With DFT (PBE), we obtain for α-Sc (at 4 GPa) a density of electronic states g(E) within roughly 0.2 eV on either side of the Fermi level of 1.793 states/eV per atom and an average Fermi velocity of 2.636 10⁵ m/s.

Calculations on cubic GaAs (under biaxial strain of -4.5% in the (111) plane) with PET-OMat-S (machine-learned potential) yield an average volume per atom of 22.2 Å³ per atom. When unstrained GaAs (F-43m) is measured, the volume is 22.59 Å³/atom (diffraction).

Calculations on gamma-MoC (space group P-6m2) with DFT (PBEsol) yield an intrinsic resistivity at 300 K of 7.6 μΩ cm. Experiment gives MoC (hexagonal) a resistivity of 50 μΩ cm.

With DFT (PBEsol), we obtain for wurtzite BN (under biaxial strain of +1% in the (101̄0) plane) (remark: without LO-TO splitting) a highest phonon wavenumber at q = 0 (without LO–TO splitting) of 1104 cm^-1. Experiment gives unstrained BN (hexagonal, P63/mmc) a highest zone-centre phonon of 1370 cm⁻¹ (Lorentz oscillator parameters from literature infrared data).

Calculations on ZrNbC (space group R3m) with DFT (r2SCAN) yield a heat of formation of -0.63 eV per atom.

With DFT (PBEsol), we obtain for MgTe (space group Cmc2₁) a bulk elastic modulus of 36 GPa.

Calculations on CdZn₃O₄ (space group P4̄3m) (in the MgZn₃O₄ lattice) with MS2 yield an average electron effective mass of 0.07 m_e.

With DFT (PBE), we obtain for face-centered cubic Rh an average volume per atom of 14.1 Å³ per atom. When it is measured, the volume is 13.75 Å³/atom (diffraction).

With AM05, we obtain for ZrCoAs (space group F4̄3m) a directionally averaged hole effective mass (harmonic mean) of 1.194 m_e, a G_VRH of 91.00 GPa, a VRH Young's modulus of 231.4 GPa, an elastic modulus C11 of 304.3 GPa and an elastic modulus C12 of 101.0 GPa.

With vdW-DF-C09, we obtain for CaSnF₆ (space group Fm3̄m) a heat of formation of -3.18 eV per atom.

With DFT (PBEsol), we obtain for CdBeSSe (space group P3m1) an elastic modulus C13 of 42.71 GPa, an elastic modulus C33 of 160.6 GPa, an elastic modulus C44 of 23.41 GPa, a ν_VRH of 0.323, a longitudinal sound velocity v_l (polycrystalline) of 4.537 km s⁻¹ and a speed of sound (shear waves, polycrystal) of 2.322 km s⁻¹.

With DFT (PBEsol), we obtain for Cd₂PbS₃ (space group I4̄m2) an average volume per atom of 27.8 Å³ per atom.